trigonal Ta<sub>5</sub>NbC<sub>3</sub> [P3m1] was studied in r²SCAN, where its phonon-limited basal-plane resistivity at 300 K equals 16.67 μΩ cm, its e-ph resistivity at 300 K (I ∥ c) equals 14.18 μΩ cm, its λ<sub>e</sub>-ph equals 0.201 and its electron MFP at 300 K equals 16.62 nm.
rhombohedral In<sub>2</sub>Al<sub>2</sub>PSb<sub>3</sub> [R3m] (ε<sub>biax</sub> = -1% in the (0001) plane) was studied in r²SCAN, where its length of lattice vector a equals 4.332 Å, its length of lattice vector c equals 43.38 Å, its volumetric mass density equals 4.805 g/cc, its average nearest-neighbor distance ⟨d<sub>NN</sub>⟩ equals 2.612 Å, its shortest Al–neighbor distance in the first coordination shell equals 2.379 Å and its maximum distance from Al to its first-shell neighbors equals 2.663 Å.
tetragonal magnesium dichloride [I-42d] was studied in PET-OMat-S (machine-learned potential), where its average volume per atom equals 33.3 Å³/atom. Measurements on MgCl2 (P-3m1) find a volume of 22.68 Å³/atom (diffraction).
Within r2SCAN+D3(BJ), rhombohedral Y<sub>3</sub>ScO<sub>6</sub> [R-3] (uniaxial strain ε = +2% along [11-20]) is found to have a softest optical mode frequency at q = 0 (negative if unstable) of 104.3 1/cm, an average electronic part of the relative permittivity of 3.864 and a n<sub>∞</sub> (orientational average) of 1.966.
trigonal Ru<sub>7</sub>Al<sub>2</sub> [P-3m1] (keeping the Fe<sub>7</sub>Al<sub>2</sub> lattice) was studied in HSE03, where its computed energy band gap equals 0.00 eV.
La2Rh3Ge [R-3m] (-1.5% biaxial strain in the (0001) plane) was studied in r²SCAN, where its average volume per atom equals 18.6 Å³/atom.
Within r2SCAN+D4+SOC, orthorhombic Cd<sub>5</sub>Cu [Pmmm] (keeping the Ag<sub>5</sub>Cu lattice) is found to have an electronic density of states near the Fermi level (within about 0.2 eV) of 0.276 states/eV per atom.
Within GGA-PBEsol, trigonal Cu<sub>2</sub>Zn<sub>3</sub> [P-3m1] is found to have an electronic density of states near the Fermi level (within about 0.2 eV) of 0.348 states/eV per atom, a polarization-averaged intraband plasma energy of 8.446 eV, a Drude plasma frequency for light polarized in the basal plane of 8.550 eV, a c-axis Drude plasma frequency of 8.235 eV, a product of resistivity and electron mean free path, averaged over directions of 7.468 10⁻¹⁶ Ω m² and a resistivity–mean free path product in the basal plane of 7.496 10⁻¹⁶ Ω m².
Within PET-OMAD-S (machine-learned potential), rhombohedral Mg<sub>7</sub>Se<sub>2</sub>Te<sub>5</sub> [R3m] (+1.8% shear, axes [11-20] and [0001]) is found to have a strain energy of 0.343 meV/atom and a stress in shear of 0.181 GPa.
Within GGA-PBEsol, hexagonal YPt<sub>2</sub>Al<sub>3</sub> [P6/mmm] is found to have an electronic density of states near the Fermi level (within about 0.2 eV) of 0.410 states/eV per atom, a G<sub>VRH</sub> of 75.98 GPa, an isotropic Young's modulus in the Voigt–Reuss–Hill (VRH) scheme of 193.2 GPa, an elastic tensor component C<sub>11</sub> of 219.4 GPa, an elastic tensor component C<sub>12</sub> of 84.87 GPa and an elastic tensor component C<sub>13</sub> of 91.11 GPa.
Within SevenNet-l3i5 (machine-learned potential), monoclinic Sr<sub>4</sub>MgCdP<sub>2</sub>As<sub>2</sub> [Pm] is found to have a bulk modulus B<sub>0</sub> of 38 GPa.
Within HISS+SOC, trigonal ZrPtSSe<sub>3</sub> [P3m1] (+2.25% (0001) biaxial strain, out-of-plane dimension fixed) is found to have a computed lowest direct bandgap of 1.464 eV.